Simulation summary

Crystal, Space group, Case, lab value, Functional, Result
B2 CoHf, -, -, a = 3.164 Å (diffraction), DFT (PBEsol), lattice constant a 3.115 Å
spinel CoCr2O4, Fd-3m, -, -, "r²SCAN+D4, with HSE06's ε∞", static dielectric constant 10.4
AgSbO3, Fd-3m, -, -, MS2, formation energy -1.00 eV per atom
alpha-MoO3, Pnma, -, -, DFT-LDA, highest phonon at Γ with LO-TO splitting 1048 cm⁻¹
EuCdGeS4, Ama2, -, -, r²SCAN+D4, spin moment of Eu 6.83 μB
KTaO3, Pm-3m, on the r2SCAN structure, "refractive index 2.24 (cubic perovskite, at 633 nm, 298 K)", "r²SCAN with spin-orbit coupling, by independent particles and with the shift to HSE06's gap, at 589 nm", refractive index 2.18; birefringence 0.000
InO3H3, "R-3, #148", -, -, revPBE+D3, volume 9.2 Å³ per atom
zinc-blende GaP, F-43m, on the r2SCAN structure, "refractive index 3.452 (zincblende, 300 K)", "r²SCAN with independent particles and HSE06's gap, at long wavelengths", refractive index 2.97; birefringence 0.000